Calculations on hexagonal lanthanum mononitride (P6_3/mmc, hexagonal) with DFT-HSE06 yield a cell volume per atom of 21.3 Å3/atom. Experimentally, LaN (Fm-3m) has a volume of 18.62 Å³/atom (diffraction). With DFT-r2SCAN, we obtain for In2GaAlAs4 (P3m1) a cell volume per atom of 25.6 Å3/atom.